First-principles data

formula	symmetry	case	method	remark	result	measured
AgNCO	R-3	Co(Ag), 8.33% Co	HSE	-	lattice constant c 5.713 Å; mean distance from the doped site to its 2 nearest neighbours 1.983 Å; change in volume per atom -2.345 %	-
AlZn4Au3Y2	P-4m2	Ni(Zn) (site 3 of 3), 1 in 16	r²SCAN	-	lattice constant c 11.85 Å; mean distance from the doped site to its 5 nearest neighbours 2.535 Å; change in volume per atom -0.616 %	-
Pb2SSe	Pm	Te(S) (site 1 of 3), 1 in 12	r²SCAN	-	lattice constant c 9.639 Å; mean distance from the doped site to its 6 nearest neighbours 3.186 Å	-
ScV2B6	P6/mmm	Mn substituting for V, 1 in 12	r²SCAN	doubtful: the cells may be in different spin or electronic states, so their differences needn't come from the stated change	lattice constant c 3.235 Å; mean distance from the doped site to its 12 nearest neighbours 2.379 Å; change in volume per atom 1.469 %	-
LiMg2ScTe4	Fmm2	-	GGA-PBEsol	-	lattice constant c 12.80 Å; density 3.840 g/cm³; mean distance to the nearest neighbour 2.767 Å; mean distance from Mg to its 4 nearest neighbours 2.794 Å	-
Ti2Nb3Ge3	P63/mcm	Sc substituting for Ti, 1 in 8	r²SCAN	doubtful: the cells may differ in a second way, such as a distortion that only some of them made, so their differences needn't come from the stated change	lattice constant c 5.216 Å; change in volume per atom 1.292 %	-
Au2Yb	I4/mmm	-	r²SCAN	doubtful	lattice constant c 9.061 Å; mean distance to the nearest neighbour 3.011 Å; shortest distance between two atoms 3.004 Å	a = 3.63, c = 8.891 Å (diffraction)
ZrGeO4	I41/a	Se(Ge), 1 in 4	r²SCAN	-	lattice constant c 10.57 Å; mean distance from the doped site to its 4 nearest neighbours 1.869 Å; change in volume per atom 2.101 %	-
Ga6PdCe	P4/mmm	-	GGA-PBEsol	doubtful	lattice constant c 7.841 Å	a = 4.345, c = 7.917 Å (layered tetragonal, single crystal X-ray diffraction)
Ti2Ba3S7	I4/mmm	Te(S) (site 3 of 3), 1 in 14	r²SCAN	doubtful	lattice constant c 25.43 Å	-
GaSc3CN	P-3m1	Cd(Ga), 1 in 6	r²SCAN	doubtful: the k-mesh, or the interpolation on it, may be too coarse	lattice constant c 19.93 Å; change in volume per atom 1.303 %	-
anatase (TiO2)	-	Br(O), 1 in 20	r²SCAN	-	lattice constant c 9.521 Å; mean distance from the doped site to its 3 nearest neighbours 2.475 Å; change in volume per atom 4.520 %	-